Computed values

[rSCAN] ScGaN2 (R-3m), +1% biaxial strain in the (0001) plane: calculated minimum vertical band gap = 3.182 eV
[HSE06] rhombohedral Al4C3, uniaxial [0001] strain of +2.25%: calculated minimum vertical band gap = 2.910 eV
[vdW-DF-cx] HfPtSi (F-43m), +1.5% biaxial strain in the (111) plane, other dimensions held: calculated minimum vertical band gap = 2.020 eV
[PBEsol] InAlN2 (P3m1): calculated minimum vertical band gap = 0.954 eV [observed: Al0.5In0.5N (alloy, wurtzite, P63mc): optical gap = 2.56 eV (film, sputtered on sapphire, degenerate n-type 10^20-10^21 cm-3, Burstein-Moss shifted)]
[PBEsol+D3(BJ)] Al2InP3 (P3m1): calculated minimum vertical band gap = 1.842 eV
[PBEsol] GaSc2N3 (P-3m1), cell parameters taken from Sc2InN3: calculated minimum vertical band gap = 1.951 eV
[GW (G0W0@PBE)] BeLiP (P4/nmm): calculated minimum vertical band gap = 2.322 eV
[GW (G0W0@PBEsol)] 3C-SiC: calculated minimum vertical band gap = 5.614 eV [observed: smallest direct gap = 6.0 eV (3C, 298 K)]
[PBE] beta-cristobalite SiO2 (I-42d), uniaxial [001] strain of +1%: calculated minimum vertical band gap = 6.607 eV [observed: unstrained SiO2 (P42/mnm): optical gap = 8.75 eV (single crystal, 290 K, optical absorption threshold)]
[GLLB-SC] ZB InP: calculated minimum vertical band gap = 1.464 eV [observed: band gap = 1.35 eV (sphalerite, at Γ)]
[HSE06] wurtzite BP (P6_3mc): calculated minimum vertical band gap = 3.634 eV [observed: BP (F-43m): smallest direct gap = 4.25 eV (film, photo- and electroreflectance)]
[HSE06@PBE] KNO3 (R3m): calculated minimum vertical band gap = 5.173 eV
[HSE06] InAlP2 (P3m1): calculated minimum vertical band gap = 2.412 eV [observed: In0.5Al0.5P (zincblende random alloy, F-43m): smallest direct gap = 2.6 eV (film, low-temperature optical absorption)]
[HSE06] hexagonal diamond Si (P63/mmc), +2.4% uniaxial strain along [11-20], other dimensions held: calculated minimum vertical band gap = 1.400 eV [observed: unstrained Si (Fd-3m): smallest direct gap = 3.4 eV (300 K)]
[PBEsol] minrecordite ZnCaC2O6: calculated minimum vertical band gap = 4.933 eV
[GW (G0W0@PBE)] B2AsSb (P-4m2): calculated minimum vertical band gap = 1.364 eV